compound; space group; case; method; remark; result; lab value
In3GaP4; P-43m; -2.4% uniaxial strain along [110]; DFT (PBEsol); -; atomic volume 23.7 Å3/atom; -
cubic AlSc3N4; No. 215; -; DFT (PBEsol); without LO-TO splitting; top zone-centre optical mode 628 cm-1; -
monoclinic SiGe5N8; No. 6; -; DFT (PBEsol); -; "unit-cell edge length a 8.008 angstrom; b lattice parameter 3.067 angstrom; c-axis lattice parameter 8.023 angstrom; mass density 4.892 g cm⁻³; mean nearest-neighbour distance 1.815 angstrom; cell angle beta (conventional cell) 119.9 °"; -
orthorhombic Ga4P3As; No. 38; -; DFT-LDA; -; atomic volume 20.2 Å3/atom; -
orthorhombic SnGeSi2O8; No. 35; +0.8% biaxial strain in the (100) plane; PBEsol+D3; -; conduction-band effective mass 0.30 mₑ; -
cubic ZnAl3; No. 221; -; LAK; -; atomic volume 15.9 Å3/atom; -
hexagonal molybdenum monocarbide; No. 194; -; DFT-LDA; -; "mass density 8.831 g cm⁻³; mean nearest-neighbour distance 2.183 angstrom; unit-cell edge length a 2.877 angstrom; c-axis lattice parameter 5.662 angstrom; avg. NN distance at the C site (6 neighbors) 2.183 angstrom"; MoC (phase not stated): density 9.15 g/cm³ (calculated from X-ray cell)
trigonal SnMnNSb; No. 156; -; r2SCAN meta-GGA; -; magnetic moment per atom 0.77 μB/atom; -
Ba2SnTiO6; Fm-3m; +1% biaxial strain in the (001) plane; DFT (PBE); -; "strain-induced change in total energy 2.227 meV/atom; mean biaxial stress (tension positive) 2.753 GPa"; -
trigonal SnSi7C8; No. 156; -; r2SCAN+D3(BJ); -; conduction-band effective mass 0.39 mₑ; -
hexagonal GeSnC2; No. 187; -; DFT-LDA; -; atomic volume 16.3 Å3/atom; -
rhombohedral WTa4C5; No. 166; -0.75% biaxial strain in the (0001) plane; MACE-MPA-0 (machine-learned potential); -; atomic volume 11.0 Å3/atom; -
chromic chloride; -; isolated sheet, on the lattice of CrBr3; r2SCAN meta-GGA; -; theoretical bandgap energy 2.18 eV; -
monoclinic Al4AsPSb2; No. 6; at 3 GPa; DFT (PBE); -; lowest zone-center optical phonon frequency (negative if imaginary) 54.70 cm-1; -
Mg3ZnO4; Cmmm; -2.4% uniaxial strain along [010]; DFT (PBE); -; "first-shell Zn bond distance (max.) 2.188 angstrom; average transverse strain 0.787 %"; -
rhombohedral GaAl3O6; No. 148; R-3 order with 29% unlike pairs; DFT (PBEsol); -; theoretical bandgap energy 4.81 eV; GaAl3O6 (alloy, R-3c): band gap 7.88 eV (film, XPS energy-loss onset)